Calculated properties

| Crystal | Space group | Case | Method | Remark | Highest zone-center phonon frequency [cm⁻¹] | measured |
|---|---|---|---|---|---|---|
| Ba₂BrIO | C2/m | - | PBEsol | without LO-TO splitting | 407 | - |
| AlCu₂Ni | P4/mmm | - | SevenNet-l3i5 (machine-learned potential) | without LO-TO splitting | 310 | - |
| AuTa₅ | Cmmm | - | HSE06 | without LO-TO splitting | 184 | - |
| Al₅AsInSb₅ | P3m1 | (112̄0) biaxial strain, ε = -1.5% | HSE06 | without LO-TO splitting | 373 | - |
| H₂HfSe | R3m | (0001) biaxial strain, ε = -1.5% | BLYP | without LO-TO splitting | 1390 | - |
| Ir₂Nb | I4/mmm | - | PET-OMat-S (machine-learned potential) | without LO-TO splitting | 148 | - |
| La3AuGa2 | P4/mmm | -0.75% biaxial strain in the (001) plane | PET-OMat-S (machine-learned potential) | without LO-TO splitting | 131 | - |
| AsCa₂CdSb | Cmc2₁ | - | r2SCAN | without LO-TO splitting | 222 | - |
| VNb2CN2 | I4/mmm | - | PBEsol | without LO-TO splitting | 782 | - |
| ClCsF₂ | C2/m | - | r2SCAN | without LO-TO splitting | 453 | - |
| Mg2NF | I41/amd | at 10 GPa | PBEsol | without LO-TO splitting | 636 | - |
| CGe₂Si₄Sn | Pm | - | r2SCAN | without LO-TO splitting | 747 | - |
| Ag₂Br₆Ru | Fm3̄m | constrained to the K₂RuBr₆ lattice | PBEsol | without LO-TO splitting | 247 | - |
| rocksalt CTi | - | uniaxially strained by -1.5% along [001] | PET-MAD-S 1.6 (machine-learned potential) | without LO-TO splitting | 512 | - |
| AcO₆ScW | P312 | - | PBEsol | without LO-TO splitting | 784 | - |
| O₂Sr | Immm | - | r2SCAN | without LO-TO splitting | 882 | O2Sr (I4/mmm): highest zone-centre phonon = 865 cm⁻¹ (powder, Raman) |